cubic BaZrO3 (Pm-3m) by GW (G0W0 from PBE) -> computed direct band gap 4.852 eV [measured: smallest direct gap = 5.3 eV (cubic perovskite, Gamma-Gamma)]
GeC₅ (P3m1, trigonal), (0001) biaxial strain, ε = +2.4% by DFT (PBEsol) -> average electron effective mass 0.44 m_e
Ag₂Au₃ (P4/mmm, tetragonal), lattice fixed to that of Li₃Ag₂ by DFT (PBE) -> electronic DOS in a window of about ±0.2 eV centered on the Fermi energy 0.247 states/eV per atom
In₉Co₂K (P6/mmm, hexagonal), under 2 GPa pressure by PET-MAD-S 1.6 (machine-learned potential) -> frequency of the lowest Γ-point optical mode (negative values denote imaginary frequencies) 18.63 1/cm
MnNi2Zn (Pmmm) by r2SCAN meta-GGA -> electronic DOS in a window of about ±0.2 eV centered on the Fermi energy 0.345 states/eV per atom, Fermi velocity averaged over the Fermi surface 5.971 10⁵ m/s, electron spin polarization in an energy window around E_F 0.93 %, max. atomic spin moment m_s 3.824 Bohr magnetons
hcp silver (P6₃/mmc, hexagonal), +1% [0001] uniaxial strain, lateral dimensions fixed by SCC-DFTB (tight binding) (remark: without LO-TO splitting) -> top zone-centre optical mode 106 1/cm
ordered W₀.₅Mo₀.₅Ge₀.₅Si₁.₅ (Cm, monoclinic), (001) biaxial strain, ε = +1% by PET-MAD-S 1.6 (machine-learned potential) -> V/N 14 Å³ per atom
trigonal tellurium by MACE-MPA-0 (machine-learned potential) (remark: doubtful: it relaxed to a cell whose proportions differ from the given one's by over 8%) -> V/N 33 Å³ per atom [measured: volume = 34.00 Å³/atom (diffraction)]
PdHfO3 (R-3) by DFT (PBE) -> a 5.490 angstrom, length of lattice vector c 14.78 angstrom, calculated density 8.595 g/cm³, average nearest-neighbour interatomic distance 2.085 angstrom, distance from hafnium to the closest atom in its first coordination shell 2.041 angstrom, longest center-to-vertex distance in the Hf coordination polyhedron 2.188 angstrom
ordered In₀.₅Al₀.₅ (Cmmm, orthorhombic) by PET-OMAD-S (machine-learned potential) -> V/N 22 Å³ per atom
GaIn₂PAs₂ (Cm, monoclinic), uniaxial strain ∥ [001]: +0.5% by MACE-MPA-0 (machine-learned potential) -> V/N 27 Å³ per atom
PtIrNi2Si4 (Pm) by MACE-MPA-0 (machine-learned potential) -> frequency of the lowest Γ-point optical mode (negative values denote imaginary frequencies) 88.69 1/cm